{"formula": "orthorhombic AlBN2", "sg": "Pmm2", "case": "external pressure of 1.5 GPa", "xc": "rev-vdW-DF2", "atomic volume [Å3/atom]": 11.2}
{"formula": "SrNbSbS6", "sg": "P312", "case": "+3% uniaxial strain along [0001], other dimensions held", "xc": "MACE-MPA-0 (machine-learned potential)", "elastic strain energy [meV/atom]": 2.842, "uniaxial stress σ (positive in tension) [GPa]": 1.140}
{"formula": "rhombohedral AlGa2LuO6", "sg": "R3", "xc": "SevenNet-l3i5 (machine-learned potential)", "bulk modulus [GPa]": 177}
{"formula": "monoclinic ZrO2", "sg": "P21/c", "case": "-3% biaxial strain in the (001) plane", "xc": "DFT (PBE)", "calculated bandgap [eV]": 3.95, "experiment": "unstrained ZrO2 (P21/c): band gap 5.5 eV"}
{"formula": "Ni2SeS", "sg": "P-6m2", "case": "on the lattice of V2SeS", "xc": "DFT (PBE)", "average nearest-neighbor distance ⟨d_NN⟩ [Å]": 2.497, "⟨d⟩ from the Ni site to its 7 NNs [Å]": 2.554}
{"formula": "VW2", "sg": "Fmmm", "case": "+0.8% biaxial strain in the (001) plane", "xc": "MACE-MPA-0 (machine-learned potential)", "atomic volume [Å3/atom]": 15.5}
{"formula": "orthorhombic Ca2Cs2Cl5Br", "sg": "Cmmm", "xc": "DFT (PBEsol)", "calculated bandgap [eV]": 5.04}
{"formula": "hexagonal tungsten(IV) sulfide (WS2)", "sg": "P63/mmc", "case": "+1.5% isotropic strain within the (0001) plane", "xc": "PBE+D3(BJ)", "lowest zone-centre optic mode frequency (negative when imaginary) [cm^-1]": 29.31, "average ε_∞": 11.79, "mean long-wavelength refractive index": 3.433, "experiment": "unstrained WS2 (3R, R3m): electronic permittivity 19 (in the basal plane, 298 K, derived from reflectance at 0.83 um); unstrained WS2 (layered, uniaxial, P63/mmc): refractive index 2.44 (at 1550 nm, along c, spectroscopic ellipsometry)"}
{"formula": "hexagonal VTaN2", "sg": "P-6m2", "xc": "SCAN", "atomic volume [Å3/atom]": 9.7}
{"formula": "rhombohedral Si4C3Ge", "sg": "R3m", "xc": "PET-OMat-S (machine-learned potential)", "remark": "doubtful: it includes the strain energy of another functional's geometry", "formation energy from the elements [eV per atom]": 0.04}
{"formula": "tetragonal TiHfSr2O6", "sg": "P4/m", "xc": "r2SCAN meta-GGA", "m_e* [m_0]": 0.71}
{"formula": "hexagonal Ru3LiSi2", "sg": "P6/mmm", "xc": "DFT (PBEsol)", "calculated bandgap [eV]": 0.00}
{"formula": "aluminium nitride (AlN)", "case": "sheet, +1.6% uniaxial strain along the shortest lattice vector, other dimensions fixed", "xc": "PET-OMAD-S (machine-learned potential)", "elastic strain energy [meV/atom]": 4.583, "uniaxial stress as force per unit width (positive for tension) [N/m]": 2.175}
{"formula": "trigonal Cd6Se5Te", "sg": "P3m1", "xc": "HSE06 hybrid DFT", "calculated minimum direct band gap [eV]": 0.852}
{"formula": "orthorhombic Pb3SeO6", "sg": "Cmcm", "xc": "r²SCAN+rVV10", "remark": "doubtful", "directional harmonic mean hole mass ⟨1/m_h*⟩⁻¹ [m_0]": 4.148}
{"formula": "Al2PAs", "sg": "P3m1", "xc": "DFT (PBEsol)", "remark": "without LO-TO splitting", "maximum zone-center phonon frequency (no LO-TO splitting) [cm^-1]": 435}
{"formula": "TiSi2N4", "sg": "R3m", "xc": "GFN1-xTB (tight binding)", "directional harmonic mean hole mass ⟨1/m_h*⟩⁻¹ [m_0]": 1.140}
{"formula": "ZrWS4", "case": "sheet, cell parameters taken from WMoS4", "xc": "DFT (PBEsol)", "density of states N(E) averaged over approximately E_F ± 0.2 eV [states/eV per atom]": 0.546}
{"formula": "tungsten(IV) selenide (WSe2)", "case": "sheet", "xc": "r2SCAN meta-GGA", "lowest zone-centre optic mode frequency (negative when imaginary) [cm^-1]": 173.6}
{"formula": "Bi2Te2Se", "case": "sheet, cell parameters taken from Bi2Te2S", "xc": "DFT (PBE)", "remark": "doubtful", "CBM depth below vacuum [eV]": 4.26}
{"formula": "Fe9PtNi2", "sg": "P4/mmm", "case": "at 15 GPa", "xc": "DFT (PBEsol)", "net magnetization [μB per atom]": 1.99}
{"formula": "tetragonal Al4CuRh", "sg": "I422", "case": "+2% strain applied along the [110] axis", "xc": "DFT (PBE)", "lattice parameter along the a axis [Å]": 6.078, "lattice constant c [Å]": 5.035, "ρ [g cm⁻³]": 4.902, "average nearest-neighbor distance ⟨d_NN⟩ [Å]": 2.572, "shortest Rh–X distance (X in the first shell) [Å]": 2.517, "first-shell Rh bond distance (max.) [Å]": 2.617}
{"formula": "CuAu-I-type Ga2AsSb", "xc": "DFT (PBEsol)", "lattice parameter along the a axis [Å]": 4.167, "lattice constant c [Å]": 5.889, "ρ [g cm⁻³]": 5.458, "average nearest-neighbor distance ⟨d_NN⟩ [Å]": 2.523}
{"formula": "monoclinic Sn6As3I2Cl", "sg": "C2/m", "case": "external pressure of 1 GPa", "xc": "MACE-MPA-0 (machine-learned potential)", "atomic volume [Å3/atom]": 29.5}
{"formula": "lithium formate monohydrate (LiCH3O3)", "xc": "PBEsol0", "calculated minimum direct band gap [eV]": 7.903}
{"formula": "monoclinic NbLaBa2O6", "sg": "C2/m", "case": "+0.75% isotropic strain within the (010) plane", "xc": "r2SCAN meta-GGA", "m_e* [m_0]": 0.82}
{"formula": "hexagonal BiCd3PAs2", "sg": "P-6m2", "xc": "DFT-LDA", "remark": "doubtful", "density of states N(E) averaged over approximately E_F ± 0.2 eV [states/eV per atom]": 0.191}
{"formula": "tetragonal NaInO", "sg": "P4/mmm", "xc": "r2SCAN meta-GGA", "remark": "doubtful: it includes the strain energy of another functional's geometry", "formation energy from the elements [eV per atom]": -1.04}
{"formula": "LiBaGaF6", "sg": "P312", "xc": "DFT (PBE)", "formation energy from the elements [eV per atom]": -3.16}
{"formula": "tetragonal B2Te5", "sg": "I4/m", "xc": "SCAN", "directional harmonic mean hole mass ⟨1/m_h*⟩⁻¹ [m_0]": 0.329}
{"formula": "hexagonal CoAlY2O6", "sg": "P-6m2", "case": "cell parameters taken from Y2MnCoO6", "xc": "DFT (PBE)", "net magnetization [μB per atom]": 0.19}
{"formula": "W3ZrSe8", "sg": "P-6m2", "xc": "GFN1-xTB (tight binding)", "C44 [GPa]": 9.98, "Poisson's ratio from the Hill-averaged bulk and shear moduli": 0.275}